DFT results

CuAu-ordered Ga₀.₅Al₀.₅As, neutral gallium on the arsenic site, 32-atom cell, from the pure elements; MACE-MPA-0+D3(BJ) (machine-learned potential); formation energy E_f 1.75 eV
SnSi₅C₆ (P3m1), neutral carbon vacancy (site 1 of 6), 48-atom cell; mBJ; calculated maximum gap around the Fermi energy 0.714 eV; calculated energy gap between occupied and unoccupied states 0.714 eV
B1 SrS(001) slab, 8.9 Å film; r²SCAN; E_vac − E_CBM 1.80 eV
ordered Si₀.₅Ge₀.₅ (I-4m2), neutral germanium vacancy (next to 4 Ge), 30-atom cell, Si-rich; PET-MAD-S 1.6 (machine-learned potential); formation energy E_f 2.85 eV
ordered Sn₀.₂Si₀.₈ (Cm), neutral tin vacancy (site 1 of 2), 30-atom cell, Si-rich; PBE; formation energy E_f 3.43 eV
Pd2Ni3 (I4/mmm), (110) surface, 5.7 Å film; MEAM (force field); specific surface energy 1.78 J/m2
InTe (C2/m); PBEsol; V/N 30.5 Å³ per atom; vs measured: InTe (Fm-3m): volume = 29.22 Å³/atom (diffraction)
InBNSb (R3m), neutral nitrogen vacancy, 28-atom cell, from the pure elements; PET-MAD-S 1.6 (machine-learned potential); formation energy E_f 2.06 eV